Computed values

- monoclinic NaBeBr3 in #15: r2SCAN+rVV10 (remark: without LO-TO splitting) highest Γ-point phonon frequency 550 cm-1
- monoclinic HfS3 in #11: r2SCAN+rVV10 (remark: without LO-TO splitting) highest Γ-point phonon frequency 531 cm-1; vs measured: highest zone-centre phonon = 527 cm⁻¹ (298 K, Ag mode, Raman)
- thenardite (Na2SO4) in #70: r2SCAN meta-GGA (remark: without LO-TO splitting) highest Γ-point phonon frequency 1149 cm-1; vs measured: highest zone-centre phonon = 1154 cm⁻¹ (thenardite, Raman spectroscopy)
- orthorhombic InTeCl in #58: r2SCAN+rVV10 (remark: without LO-TO splitting) highest Γ-point phonon frequency 314 cm-1
- rhombohedral CsRb2Au3As2 in #166: r2SCAN+rVV10 (remark: without LO-TO splitting) highest Γ-point phonon frequency 222 cm-1
- α-Mg3Sb2: r2SCAN meta-GGA (remark: without LO-TO splitting) highest Γ-point phonon frequency 251 cm-1
- monoclinic Cu2GeS3: r2SCAN meta-GGA (remark: without LO-TO splitting) highest Γ-point phonon frequency 398 cm-1
- tetragonal AgInGeSe4 in #82: r2SCAN meta-GGA (remark: without LO-TO splitting) highest Γ-point phonon frequency 276 cm-1
- rhombohedral Li2GeWO6 in #146: DFT (PBEsol) (remark: without LO-TO splitting) highest Γ-point phonon frequency 886 cm-1
- tetragonal BiOBr in #129: HSE06+D3 (remark: without LO-TO splitting) highest Γ-point phonon frequency 485 cm-1
- NaLiF2 in P3m1: r2SCAN+rVV10 (remark: without LO-TO splitting) highest Γ-point phonon frequency 639 cm-1
- tetragonal NaTl3Se4 in #97: r2SCAN+rVV10 (remark: without LO-TO splitting) highest Γ-point phonon frequency 200 cm-1
- orthorhombic Ca5MgP4 in #62: r2SCAN+rVV10 (remark: without LO-TO splitting) highest Γ-point phonon frequency 368 cm-1
- NaLi2TlCl6 in C2/m: r2SCAN+rVV10 (remark: without LO-TO splitting) highest Γ-point phonon frequency 314 cm-1
- tetragonal AgGaGeSe4 in #82: r2SCAN meta-GGA (remark: without LO-TO splitting) highest Γ-point phonon frequency 300 cm-1
- rhombohedral LiSnBr3 in #161: DFT (PBEsol) (remark: without LO-TO splitting) highest Γ-point phonon frequency 252 cm-1
- monoclinic NiAs2 in #15: r2SCAN+rVV10 (remark: without LO-TO splitting) highest Γ-point phonon frequency 322 cm-1
- orthorhombic BiSbTeS2 in #62: r2SCAN+rVV10 (remark: without LO-TO splitting) highest Γ-point phonon frequency 304 cm-1
- monoclinic Ac2MgZrO6 in #14: r2SCAN meta-GGA (remark: without LO-TO splitting) highest Γ-point phonon frequency 689 cm-1
- tetragonal KNa2PO4 in #121: r2SCAN+rVV10 (remark: without LO-TO splitting) highest Γ-point phonon frequency 1006 cm-1
- monoclinic Li3(N3)Cl2 in #12: r2SCAN meta-GGA (remark: without LO-TO splitting) highest Γ-point phonon frequency 2226 cm-1
- tetragonal SrZnAsF in #129: r2SCAN+rVV10 (remark: without LO-TO splitting) highest Γ-point phonon frequency 303 cm-1
- rhombohedral Zn2SiO4 in #148: r2SCAN meta-GGA (remark: without LO-TO splitting) highest Γ-point phonon frequency 976 cm-1
- orthorhombic Sc3IF8 in #38: r2SCAN meta-GGA (remark: without LO-TO splitting) highest Γ-point phonon frequency 597 cm-1